DFT results

[TM] marcasite-type NiSb2: density of states within about 0.2 eV of the Fermi level = 0.409 states/eV per atom
[DFT-PBEsol] ZrRhPdAl (F-43m, No. 216): calculated band gap = 0.0 eV
[DFT-r2SCAN] ZrTiMoN3 (P312, No. 149): lattice constant a = 5.130 Å, lattice constant c = 5.617 Å, density = 7.188 g/cm³, mean distance to the nearest neighbour = 2.172 Å
[WC] YCrF6 (R-3), -1.5% biaxial strain in the (0001) plane: net moment = 0.4 μB/atom
[DFT-r2SCAN] alpha-Pt2Si, (100) biaxial strain, ε = -2.4%: density of states within about 0.2 eV of the Fermi level = 0.277 states/eV per atom, mean Fermi velocity = 9.385 10⁵ m/s, energy relative to the unstrained cell = 14.57 meV/atom, mean in-plane stress, positive in tension = -6.219 GPa
[DFT-r2SCAN] GdLuCo2Si2 (Imma): net moment = 1.3 μB/atom
[DFT-HSE06] EuAg2GaGe (I4mm, No. 107): density of states within about 0.2 eV of the Fermi level = 0.323 states/eV per atom, spin polarisation near the Fermi level = -0.72 %, shear modulus (Hill average) = 31.24 GPa, Young's modulus (Hill average) = 80.28 GPa, elastic constant C11 = 114.9 GPa, elastic constant C12 = 12.76 GPa
[rVV10] PbSe (P3m1, No. 156): volume = 32 Å³/atom; vs expt.: PbSe (Fm-3m): volume 28.45 Å³/atom (120 K, diffraction)
[AM05] MgRh2CuB (P4/mmm, No. 123): volume = 13 Å³/atom
[TM] Be3CdSe2Te2 (C2, No. 5): hole mass (harmonic mean over directions) = 0.353 m_e, energy of mixing from Be2SeTe and Cd2SeTe in the I-42d structure = 41.73 meV/atom
[r²SCAN+D3(BJ)] CdZnS2 (P3m1, No. 156), (0001) biaxial strain, ε = +1%: calculated smallest direct gap = 1.885 eV
[DFT-HSE06] GaAlN2 (Pmmn, No. 59), (100) biaxial strain, ε = -1%: calculated smallest direct gap = 3.852 eV